{"compound": "YIrNiP2", "space_group": "I-4m2", "method": "HSE06", "theoretical band gap [eV]": 0.00}
{"compound": "CrCu8", "space_group": "I4/mmm", "method": "MACE-MPA-0 (machine-learned potential)", "energy of formation [eV per atom]": 0.11}
{"compound": "TiSiO4", "space_group": "P2/c", "method": "HSE06", "theoretical band gap [eV]": 3.94}
{"compound": "HfNb2", "space_group": "P-6m2", "method": "PBEsol", "lowest optical phonon at the zone centre (negative if imaginary) [cm⁻¹]": -93.07}
{"compound": "ZrTe2", "space_group": "R-3m", "system": "(0001) plane strained biaxially by +1%, remaining dimensions unchanged", "method": "BEEF-vdW", "lowest optical phonon at the zone centre (negative if imaginary) [cm⁻¹]": 91.90}
{"compound": "CaMgYZn", "space_group": "P4mm", "method": "PET-OMat-S (machine-learned potential)", "remark": "doubtful: it relaxed to a cell whose proportions differ from the given one's by over 8%", "elastic constant C44 [GPa]": 29.80, "Poisson's ratio (Hill average)": 0.255, "longitudinal speed of sound in a polycrystal [km/s]": 4.287, "transverse speed of sound in a polycrystal [km/s]": 2.458, "elastic Debye temperature [K]": 272.7}
{"compound": "Pt4Ni3PdSi4", "space_group": "I-42m", "method": "r2SCAN", "energy of formation [eV per atom]": -0.63}
{"compound": "Ag2TlBiCl6", "space_group": "R3", "system": "(0001) plane strained biaxially by +3%, remaining dimensions unchanged", "method": "vdW-DF3-opt1", "energy relative to the unstrained cell [meV/atom]": 9.534, "mean in-plane stress, positive in tension [GPa]": 1.805}
{"compound": "Ba4AsSbBr2", "space_group": "P2/m", "method": "r2SCAN", "remark": "doubtful", "mean electron mass [electron masses]": 0.44}
{"compound": "TiP2S6", "space_group": "R3", "method": "HSE06+D3", "theoretical band gap [eV]": 2.23}
{"compound": "Ta6GaSi", "space_group": "Pm-3", "method": "PET-OMat-S (machine-learned potential)", "longitudinal speed of sound in a polycrystal [km/s]": 4.234, "transverse speed of sound in a polycrystal [km/s]": 1.915, "elastic Debye temperature [K]": 249.0}
{"compound": "LiNbO3-type LiTaO3", "system": "+3% (0001) biaxial strain", "method": "r2SCAN", "strain normal to the (0001) plane [%]": -1.699}
{"compound": "ordered Cu2Sn0.5Si0.5S3", "space_group": "Cm", "method": "DD-PBE0", "theoretical band gap [eV]": 1.18, "measured": "Cu2Sn0.5Si0.5S3 (alloy, Cc): band gap = 1.4 eV"}
{"compound": "LiSrN", "space_group": "P42/mmc", "method": "PBEsol", "theoretical band gap [eV]": 0.24}
{"compound": "K2NaTaO8", "space_group": "I-42m", "method": "AM05", "volume [Å³ per atom]": 14.2}
{"compound": "In6P3SbAs2", "space_group": "Cm", "method": "HSE06", "volume [Å³ per atom]": 28.0}
{"compound": "TaNi2Al", "space_group": "P4/mmm", "method": "PBEsol", "remark": "without LO-TO splitting", "top optical phonon [cm⁻¹]": 322}
{"compound": "Sr2CaPbTe4", "space_group": "P2/m", "method": "LDA", "remark": "doubtful: it includes the strain energy of another functional's geometry", "energy of formation [eV per atom]": -1.36}
{"compound": "RbGaGeBr6", "space_group": "P312", "system": "in the unit cell of RbScGeBr6", "method": "HSE06", "theoretical smallest direct gap [eV]": 3.191}
{"compound": "Zn2In", "space_group": "Cmcm", "method": "LDA", "lowest optical phonon at the zone centre (negative if imaginary) [cm⁻¹]": 43.48}
{"compound": "ZnPdPtSi2", "space_group": "C2", "method": "r2SCAN", "density of states within about 0.4 eV of the Fermi level [states/eV per atom]": 0.278, "highest zone-centre vibration of the computed cell [cm⁻¹]": 403.5, "energy of mixing from ZnPt2Si2 and ZnPd2Si2 in the C2/m structure [meV/atom]": -6.716}
{"compound": "Ag3BiSe4", "space_group": "C2/m", "method": "MACE-MPA-0 (machine-learned potential)", "shear modulus (Hill average) [GPa]": 11.32, "Young's modulus (Hill average) [GPa]": 31.49, "Poisson's ratio (Hill average)": 0.391, "longitudinal speed of sound in a polycrystal [km/s]": 2.926, "transverse speed of sound in a polycrystal [km/s]": 1.237, "elastic Debye temperature [K]": 144.7}
{"compound": "WRuSiGe3", "space_group": "Cm", "method": "PBEsol", "density of states within about 0.2 eV of the Fermi level [states/eV per atom]": 0.411, "shear modulus (Hill average) [GPa]": 105.1, "Young's modulus (Hill average) [GPa]": 264.9, "Drude plasma energy (mean over directions) [eV]": 3.947, "resistivity times mean free path, ρλ (mean over directions) [10⁻¹⁶ Ω m²]": 15.60, "Poisson's ratio (Hill average)": 0.261}
{"compound": "SrTiPt2", "space_group": "Cmmm", "method": "r²SCAN+rVV10", "density of states within about 0.4 eV of the Fermi level [states/eV per atom]": 0.612}
{"compound": "Pt5Au", "space_group": "P4/mmm", "method": "r2SCAN", "energy of formation [eV per atom]": 0.02}
{"compound": "KLiZnTe2", "space_group": "I-4m2", "method": "PET-OMAD-S (machine-learned potential)", "elastic constant C44 [GPa]": 6.34, "Poisson's ratio (Hill average)": 0.293, "longitudinal speed of sound in a polycrystal [km/s]": 2.890, "transverse speed of sound in a polycrystal [km/s]": 1.563, "elastic Debye temperature [K]": 171.9}
{"compound": "Zr4ZnAg3In4", "space_group": "Imm2", "method": "r2SCAN", "density [g/cm³]": 8.279, "mean distance to the nearest neighbour [Å]": 2.834, "lattice constant a [Å]": 4.702, "lattice constant b [Å]": 12.71, "lattice constant c [Å]": 8.141, "mean distance from Ag to its 11 nearest neighbours [Å]": 3.040}
{"compound": "AuCu4In3", "space_group": "Pmm2", "method": "PBEsol", "volume [Å³ per atom]": 17.7}
{"compound": "Mg2LaZnP3", "space_group": "P63/mmc", "method": "PBEsol", "elastic constant C13 [GPa]": 35.28, "elastic constant C33 [GPa]": 117.0, "elastic constant C44 [GPa]": 24.29, "Poisson's ratio (Hill average)": 0.277, "longitudinal speed of sound in a polycrystal [km/s]": 5.588, "transverse speed of sound in a polycrystal [km/s]": 3.105}
{"compound": "NiO2", "space_group": "P63mc", "system": "+1.5% (0001) biaxial strain", "method": "optB86b-vdW+U", "energy relative to the unstrained cell [meV/atom]": 5.153, "mean in-plane stress, positive in tension [GPa]": 5.875}
{"compound": "SrSnO3", "space_group": "Cmcm", "system": "-0.8% strain applied along the [100] axis", "method": "PBEsol", "lowest optical phonon at the zone centre (negative if imaginary) [cm⁻¹]": 89.25, "mean electronic relative permittivity": 4.349, "long-wavelength refractive index (mean over directions)": 2.086}
{"compound": "MnLi5", "space_group": "Cmmm", "method": "r2SCAN", "remark": "not the ground state", "density of states within about 0.2 eV of the Fermi level [states/eV per atom]": 0.483, "spin polarisation near the Fermi level [%]": -18.19, "largest spin moment on one atom [μB]": 4.663}